Simulation summary

Formula, Symmetry, System, Method, Remark, Result, measured
Mg4ZnSeTe4, Cm, -, GGA-PBEsol, -, mean bond length between the Mg site and its 4 nearest neighbours 2.744 Å, -
ZrRuSi, P-62m, -, GGA-PBEsol, -, cell volume per atom 15.6 Å³ per atom, volume 15.78 Å³/atom (diffraction)
ScAgSe2, P3m1, -, MACE-MPA-0 (machine-learned potential), without LO-TO splitting, ω_max(Γ) 243 cm^-1, -
CsSiH, P21/m, -, GGA-PBEsol, -, hole effective mass (harmonic mean over directions) 0.791 m0; Hill shear modulus 6.98 GPa; Young's modulus E in the Hill approximation 18.06 GPa; Poisson's ratio (Hill) 0.295; longitudinal sound velocity vl (polycrystalline) 2.613 km s⁻¹, -
Nb4Ir4Ga2BiSb, I-4, -, HSE06 hybrid DFT, doubtful, average electron effective mass 0.28 m0, -
Ta2GaSi, P6_3/mmc, -, PET-OMat-S (machine-learned potential), -, cell volume per atom 17.7 Å³ per atom, -
AgCu2In5, Cm, "-2.4% biaxial strain in the (001) plane, other dimensions held", r2SCAN+SOC, "doubtful: the k-mesh, or the interpolation on it, may be too coarse", mean density of states in a window of roughly ±0.2 eV centred on EF 0.301 states/eV per atom, -
K2PbSnGeTe4, Cm, -, PET-MAD-S 1.6 (machine-learned potential), without LO-TO splitting, ω_max(Γ) 187 cm^-1, -
Sr2SnH8, C2/m, (001) plane strained biaxially by +1%, PET-OMAD-S (machine-learned potential), -, strain energy Es 0.522 meV atom⁻¹; average in-plane stress (tensile positive) 0.560 GPa, -
Rh8Ge, I4/mmm, (110) plane strained biaxially by +3%, r2SCAN meta-GGA, doubtful, strain energy Es 15.35 meV atom⁻¹, -
C2N2O3, Pnma, -, DD-RSH-CAM, -, calculated Eg^dir 7.256 eV, -
TiSeO, P3_1, -, DD-r2SCANH, -, calculated Eg^dir 2.582 eV, -
BaScGeF, P4/nmm, -, SevenNet-0 (machine-learned potential), -, cell volume per atom 25.2 Å³ per atom, -
Sc2AlGaN4, Pm, under 10 GPa, GGA-PBEsol, -, a-axis lattice constant 6.111 Å; b 3.380 Å; lattice parameter c 8.703 Å; calculated density 4.482 g cm⁻³; average nearest-neighbour interatomic distance 1.934 Å; shortest bond length from N to its first coordination sphere 1.874 Å, -
anti-K2NiF4-type Ca4As2O, -, (100) plane strained biaxially by +1.5%, PET-MAD-S 1.6 (machine-learned potential), -, cell volume per atom 23.1 Å³ per atom, -
Ba3Ti2O7, Imm2, -, PET-MAD-S 1.6+D3(BJ) (machine-learned potential), -, cell volume per atom 14.1 Å³ per atom, -
TaWIrCo5, Amm2, -, GGA-PBEsol, -, cell volume per atom 11.9 Å³ per atom, -
MoSeTe, Pm, "-1.5% biaxial strain parallel to (001), zero out-of-plane strain", optB88-vdW, -, mean density of states in a window of roughly ±0.4 eV centred on EF 0.316 states/eV per atom, -
CrTi2HfN4, R3m, under 6 GPa, OFR2, -, mean density of states in a window of roughly ±0.2 eV centred on EF 0.310 states/eV per atom; spin polarization near the Fermi level -23.07 %; largest local magnetic moment (spin contribution) 2.240 μ_B, -
Ba2SrCaS4, P2/m, -, r2SCAN meta-GGA, -, cell volume per atom 29.1 Å³ per atom, -
AlPt2Cu5, C2/m, -, GGA-PBEsol, -, cell volume per atom 12.7 Å³ per atom, -
SrPbHf2O6, P4/mmm, -, r2SCAN meta-GGA, doubtful, average electron effective mass 0.82 m0, -
ScPt2Zn, Fm-3m, -, GGA-PBEsol, without LO-TO splitting, ω_max(Γ) 253 cm^-1, -
nickel titanate, Pnma, -, HSE06 hybrid DFT, -, calculated band gap Eg 3.40 eV, -
Ga2Se2S, R3m, -, r2SCAN+rVV10, "doubtful: the cells may differ in a second way, such as a distortion that only some of them made, so their differences needn't come from the stated change", calculated band gap Eg 1.42 eV, -
ordered SnS0.5Se1.5, C2/m, "C2/m configuration, 46% heteroatomic pairs", HSE06+D3(BJ), doubtful: it includes the strain energy of another functional's geometry, total energy minus that of the Cm configuration in which 50% of pairs are unlike 0.598 meV atom⁻¹, -
Pd4Au2Ag3, C2/m, -, HSE06 hybrid DFT, doubtful, mean density of states in a window of roughly ±0.2 eV centred on EF 0.207 states/eV per atom, -
Pb3ZrTi2O9, Pm, +2.4% axial strain along [001] at fixed cross-section, mBJ, -, hole effective mass (harmonic mean over directions) 0.674 m0, -
Sr5PbSe6, P-31m, using the Sr5PbTe6 cell parameters, r2SCAN0, -, calculated band gap Eg 3.92 eV, -
Cs2LiLaI6, Fm-3m, -, HSE06 hybrid DFT, -, calculated Eg^dir 4.139 eV, -
Ru3Ir2PdNi6, Pmm2, -, PET-OMat-S (machine-learned potential), -, B0 229 GPa, -
Ge2N2O, Imm2, -1% biaxial strain in the (100) plane, DFT-LDA, -, hole effective mass (harmonic mean over directions) 1.397 m0; strain energy Es 1.478 meV atom⁻¹; average in-plane stress (tensile positive) -1.863 GPa, -